Calculated properties

PET-OMat-S (machine-learned potential) predicts that Al₂Os₂NdB (P4/mmm, no. 123) has an elastic constant C44 of 71.51 GPa, a Poisson's ratio (Hill average) of 0.231, a longitudinal speed of sound in a polycrystal of 5.328 km/s, a transverse speed of sound in a polycrystal of 3.150 km/s and an elastic Debye temperature of 406.9 K. r²SCAN+D3(BJ) predicts that La₄Te₃SeCl₄ (Fmm2, no. 42) has an energy of formation of -2.3 eV per atom. GW (G0W0@HSE06) gives SnZrS₄ (I-4, no. 82) a calculated band gap of 3.1 eV. HSE06 hybrid DFT gives ordered Zr₂CS₀.₅Se₀.₅ (P-6m2, no. 187) an energy of formation of -1.5 eV per atom. r²SCAN+D3(BJ) gives ordered Sr₀.₅Ca₀.₅O (I4₁/amd, no. 141) an energy of formation of -3.1 eV per atom. r²SCAN+rVV10 gives face-centered cubic gold (+3% (111) biaxial strain, out-of-plane dimension fixed) a density of states within about 0.2 eV of the Fermi level of 0.279 states/eV per atom, a mean Fermi velocity of 14.05 10⁵ m/s, a Drude plasma energy (mean over directions) of 8.915 eV, a Drude plasma energy (in the basal plane) of 8.887 eV, a Drude plasma energy (along c) of 8.971 eV and a resistivity times mean free path, ρλ (mean over directions) of 8.783 10⁻¹⁶ Ω m². In experiments on unstrained Au (Fm-3m), the plasma energy is 8.89 eV (Drude fit to optical data), the plasma energy is 9 eV (Drude, interband term separate) and the plasma energy is 9.03 eV (Drude fit by eye to infrared optical constants). r2SCAN meta-GGA gives RhTi₃ (Cmcm, no. 63) an electron-phonon coupling constant λ of 0.437 and an electrons' mean free path at 300 K of 4.108 nm. DFT (PBEsol) predicts that K₄FrBr₅ (Immm, no. 71) (+2.4% axial strain in the [010] direction) has a lowest optical phonon at the zone centre (negative if imaginary) of 25.72 cm⁻¹, a mean electronic relative permittivity of 2.629 and a long-wavelength refractive index (mean over directions) of 1.621.